Simulation summary

tetragonal NaPb (110) in P4/mmm (4.8 Å slab) was studied in PBE+SOC, where its workfunction equals 2.62 eV.
orthorhombic PtNiSi2 (010) in Pmc21 (5.9 Å slab) was studied in PBEsol, where its workfunction equals 4.67 eV.
Within PBEsol, a (100) film of ThPd2Si2 (about 10 Å thick) is found to have a workfunction of 4.18 eV.
Within r2SCAN, tetragonal Li2Sn5 (100) in P4/mbm (5.1 Å slab) is found to have a workfunction of 3.78 eV.
Within LDA, orthorhombic CoAuSi2 (110) in Pmc21 (9.0 Å slab) is found to have a workfunction of 5.06 eV.
As substituting for S (next to 1 Pt and 2 Sn) in a sheet of SnPt2S6 (1 out of 18) was studied in PBEsol (remark: doubtful), where its workfunction equals 5.82 eV.
Within PBEsol, orthorhombic CoNiGe2 (010) in Pmc21 (11.9 Å slab) is found to have a workfunction of 4.47 eV.
A (100) film of MoPt (about 9 Å thick ({0001} on the underlying hexagonal axes), with Ti for the outermost Mo) was studied in PBE, where its workfunction equals 4.63 eV.
Within SCAN, a freestanding sheet of orthorhombic carbon in Fmmm (2-layer) is found to have a workfunction of 4.29 eV. As measured, C (P63/mmc) has a work function of 4.8 eV (film, 7 layers, Kelvin probe force microscopy in ultra-high vacuum).
cubic FeMn (110) in Pm-3m (5.9 Å slab) was studied in LDA, where its workfunction equals 5.29 eV.
Within PBE, hexagonal lithium cobaltate (11-20) in P63mc (7.1 Å slab) is found to have a workfunction of 4.47 eV. Experimentally, LiCoO2 (R-3m) has a work function of 4.36 eV (p-type).
hexagonal LuAl3 (0001) in P63/mmc (4.6 Å slab) was studied in r2SCAN, where its workfunction equals 3.57 eV.
A thin (110)-oriented layer of AuMg (roughly 9 angstroms thick) was studied in PBE+D3(BJ), where its workfunction equals 4.07 eV.
Within PBEsol, cubic vanadium mononitride (110) in F-43m (13.8 Å slab) is found to have a workfunction of 4.53 eV. Experimentally, VN (Fm-3m) has a work function of 2.75 eV (thermionic emission).
Within LDA, the (11-20) surface of MoP in P-6m2 (8.1 Å film) is found to have a workfunction of 4.97 eV.
Within PBE, tetragonal AuZr2 (001) in I4/mmm (11.4 Å slab) is found to have a workfunction of 4.08 eV.
Within PBE, rhombohedral ordered Ta0.5Nb0.5C (11-20) in R-3m (7.9 Å slab) is found to have a workfunction of 4.03 eV.
Within PBEsol, L10 PtFe (110) (3.8 Å slab) is found to have a workfunction of 5.11 eV.
Within PBEsol, monoclinic W2MoSiGe5 (001) in C2 (13.5 Å slab) is found to have a workfunction of 4.43 eV.
Within PBE, tetragonal AgCuSn (001) in I4/mmm (19.2 Å slab) is found to have a workfunction of 4.33 eV.
cubic AuSn2 (111) in Fm-3m (11.5 Å slab) was studied in revPBE, where its workfunction equals 4.01 eV.
Within PBE+D3(BJ), a thin (111)-oriented layer of Ag3In (thickness ~10 Å, Li replacing the outermost Ag atoms) is found to have a workfunction of 3.63 eV.
Within PBEsol, a thin (0001)-oriented layer of lanthanum trialuminide (thickness ~9 Å, In replacing the outermost Al atoms) is found to have a workfunction of 3.70 eV.
The (11-20) surface of AgSbTe2 in R-3m (8.6 Å film) was studied in PBEsol, where its workfunction equals 4.39 eV.
Within PBE, trigonal TiCrAlC (10-10) in P-3m1 (10.3 Å slab) (remark: doubtful) is found to have a workfunction of 3.72 eV.
A (11-20) film of Ta2BP (about 8 Å thick (on the ordered crystal's own axes)) was studied in revPBE, where its workfunction equals 4.27 eV.
fcc platinum (110) (8.4 Å slab) was studied in LDA, where its workfunction equals 5.78 eV. In the lab, it shows a work function of 5.53 eV (single crystal, (110) face, from a critical review of measurements).
Within PBE, hexagonal close-packed technetium (10-10) (14.1 Å slab) is found to have a workfunction of 4.49 eV. Experiment gives Tc (P63/mmc) a work function of 4.88 eV (polycrystal).
trigonal TiMoC (11-20) in P3m1 (7.5 Å slab) was studied in PBE, where its workfunction equals 3.03 eV.
Within PBE+D3(BJ), a freestanding sheet of rhombohedral vanadium(III) chloride in R-3 (1L) is found to have a workfunction of 5.86 eV.
A thin (001)-oriented layer of Co2Ni2Cu (approximately 12 Å thick, indexed in the ordered unit cell, with Ru on the outermost Co sites) was studied in PBE, where its workfunction equals 4.95 eV.
tetragonal NaBi (101) in P4/mmm (14.1 Å slab) was studied in LDA+SOC, where its workfunction equals 3.56 eV.